Calculated properties

We ran hybrid DFT (HSE06) on Ge2SeS2 [Cc] and found that its calculated minimum direct band gap is 2.622 eV. We ran B1WC on Li3SbSe4 [I-42m] (on the lattice of Li3SbS4) and found that its calculated minimum direct band gap is 2.520 eV. When ordered In0.5Al0.5P [P-4m2] (+1.5% isotropic strain within the (110) plane) is calculated with hybrid DFT (HSE06), the calculated minimum direct band gap is 2.383 eV. Experiment gives In0.5Al0.5P (zincblende random alloy, F-43m) a smallest direct gap of 2.6 eV (film, low-temperature optical absorption). We ran RS-DDH on PbF2 [P4_2/mnm] and found that its calculated minimum direct band gap is 6.331 eV. In experiments on PbF2 (cubic, Fm-3m), the band gap is 5.0 eV. When Sn2MgBeAs4 [I-42m] is calculated with hybrid DFT (HSE06), the calculated minimum direct band gap is 0.893 eV. When Al3NAs2 [I-4m2] (+1.5% biaxial strain in the (001) plane) is calculated with GW (G0W0@r²SCAN), the calculated minimum direct band gap is 1.398 eV. When MoV2O8 [Cmm2] (-1% isotropic strain within the (001) plane) is calculated with hybrid DFT (HSE06), the calculated minimum direct band gap is 2.745 eV. We ran PBE0 on ZnBeS2 [P-4m2] (+3% isotropic strain within the (001) plane) and found that its calculated minimum direct band gap is 4.862 eV. We ran v2-sregTM on VLiF6 [C2/m] (-1.2% [001] uniaxial strain) and found that its calculated minimum direct band gap is 3.211 eV. We ran DFT (LDA) on monoclinic WO3 [P21/c] (+2% uniaxial strain along [010]) (remark: doubtful: the cells may differ in a second way, such as a distortion that only some of them made, so their differences needn't come from the stated change) and found that its calculated minimum direct band gap is 1.268 eV. As measured, unstrained WO3 (P21/c) has a smallest direct gap of 3.5 eV (direct optical gap, photoelectrochemical). When BaTe [Pm-3m] (-1.5% isotropic strain within the (001) plane) is calculated with TASK, the calculated minimum direct band gap is 2.215 eV. When ordered Mg0.8Cd0.2S [R3m] (constrained to the Mg4CdSe5 lattice) is calculated with hybrid DFT (HSE06), the calculated minimum direct band gap is 2.896 eV. We ran r²SCAN0 on AuCsO2 [C2/m] and found that its calculated minimum direct band gap is 3.889 eV. When BaAs [P-6m2] (on the lattice of BaSb) is calculated with hybrid DFT (HSE06), the calculated minimum direct band gap is 1.076 eV. We ran TASK on BaAu2SiSe2Te2 [C2] and found that its calculated minimum direct band gap is 1.954 eV. We ran evGW0@r²SCAN on SnGeSTe [R3m] (+1.6% isotropic strain within the (0001) plane) (remark: doubtful: the gap is so narrow that the bands may be crossed or inverted) and found that its calculated minimum direct band gap is 0.065 eV. When Ga2ZnGeN4 [I-4] is calculated with TASK, the calculated minimum direct band gap is 2.568 eV. In experiments on Ga2ZnGeN4 (alloy, P63mc), the band gap is 3.02 eV. We ran EV93 on TiSiO4 [Cmmm] (+3% shear strain between [010] and [001]) and found that its calculated minimum direct band gap is 1.262 eV. When Be4Te3Se [Amm2] is calculated with DFT (LDA), the calculated minimum direct band gap is 2.339 eV. We ran DD-r²SCANH on AuRb [P-6m2] (constrained to the CsAu lattice) and found that its calculated minimum direct band gap is 3.835 eV. When TiNaKF6 [P312] (+1% isotropic strain within the (10-10) plane) is calculated with evGW0@r²SCAN, the calculated minimum direct band gap is 11.12 eV. We ran r²SCAN0 on AgMgRbTe2 [I-4m2] and found that its calculated minimum direct band gap is 3.347 eV. We ran hybrid DFT (HSE06) on CaIn2P2 [R-3m] (on the lattice of SrIn2P2) and found that its calculated minimum direct band gap is 0.830 eV. We ran DSH on Mg4Nb2O9 [P63/m] and found that its calculated minimum direct band gap is 7.121 eV.